1. brownmillerite Sr₂In₂O₅ (Ima2, #46): SevenNet-0 (machine-learned potential) volume 16 Å³/atom; vs measured: volume = 15.46 Å³/atom (diffraction)
2. ZnSnSSe (P6₃mc, #186), (0001) biaxial strain, ε = -1%: hybrid DFT (HSE06) calculated smallest direct gap 1.468 eV
3. CrWO₃ (R3̄c, #167): PBEsol+DMFT largest lasting moment of a d shell in the paramagnet 4.775 μB, largest instantaneous moment of a d shell 4.800 μB
4. MoRuIrO6 (P-3m1), P-3m1 order with 33% unlike pairs: DFT-PBEsol (remark: not the ground state) density of states within about 0.4 eV of the Fermi level 0.354 states/eV per atom, spin polarisation near the Fermi level -19.79 %, largest spin moment on one atom 1.606 μB, energy relative to the P3m1 order 2.830 meV/atom
5. Na2InBiBr6 (R3): DFT (r2SCAN) mean electron effective mass 1.03 m_e
6. TiTeSe (P3̄m1, #164): hybrid DFT (HSE06) density of states within about 0.4 eV of the Fermi level 0.270 states/eV per atom
7. Ba2SiO4 (P21/m), -3.6% biaxial strain in the (100) plane, other dimensions held: DFT (LDA) (remark: doubtful) hole mass (harmonic mean over directions) 4.496 m_e
8. CaSn₂Te₃ (P3̄m1, #164), (0001) biaxial strain, ε = +1%: DFT (LDA) hole mass (harmonic mean over directions) 0.106 m_e, energy relative to the unstrained cell 1.240 meV/atom, mean in-plane stress, positive in tension 0.641 GPa
9. Si2GeC3 (Cm): GFN1-xTB (tight binding) calculated band gap 2.5 eV
10. Ge₃Se₂S (Amm2, #38), (001) biaxial strain, ε∥ = +1.6%, ε⊥ = 0: vdW-DF-C09 density of states within about 0.2 eV of the Fermi level 0.067 states/eV per atom
11. Ti2Te (Cmcm): hybrid DFT (HSE06) density of states within about 0.2 eV of the Fermi level 0.385 states/eV per atom
12. IrRh₂Pt₁₂ (I4/m, #87), under 10 GPa pressure: vdW-DF3-opt2 volume 15 Å³/atom
13. CoPtNi₂Si₅ (Imm2, #44), (001) biaxial strain, ε = +3%: DFT (r2SCAN) longest distance from Pt to its first shell of neighbours 2.756 Å, strain normal to the (001) plane -3.902 %
14. cubic potassium hexabromotellurate (Fm3̄m, #225): GW (G₀W₀@r²SCAN) calculated smallest direct gap 3.772 eV
15. In₂Al₄P₃Sb₃ (P4̄m2, #115): N12-SX calculated smallest direct gap 1.204 eV
16. LaErCu₂Si₂ (P3̄m1, #164): hybrid DFT (HSE06) net magnetic moment 0.5 μB/atom
17. BaCaMnO₄ (I4mm, #107): MACE-MPA-0 (machine-learned potential) highest zone-centre vibration of the computed cell 539.8 cm⁻¹
18. Au₅Al₃ (P4/mmm, #123): MACE-MPA-0 (machine-learned potential) formation energy -0.3 eV/atom
19. NbPb₂S₅Se (P3m1, #156), lattice fixed to that of NbSn₂S₅Se: rev-vdW-DF2 density of states within about 0.2 eV of the Fermi level 0.335 states/eV per atom
20. Cu₂HgSiS₄ (Pmn2₁, #31): DFT (r2SCAN) volume 19 Å³/atom
21. Hf₃NbO₈ (Cmmm, #65), +3% strain applied along the [010] axis: DFT-PBEsol density of states within about 0.4 eV of the Fermi level 0.405 states/eV per atom, energy relative to the unstrained cell 12.84 meV/atom, uniaxial stress, positive in tension 13.20 GPa
22. MgLi₄P₂ (P4₂/mnm, #136): EV93 mean electron effective mass 0.66 m_e
23. Cd₂Hg₂SeTe₃ (P1, #1): DFT (LDA) (remark: doubtful: it includes the strain energy of another functional's geometry) energy relative to the Amm2 order 2.656 meV/atom
24. Ge₇Se₆Te (C2/m, #12), under 1.5 GPa pressure: hybrid DFT (HSE06) calculated smallest direct gap 0.172 eV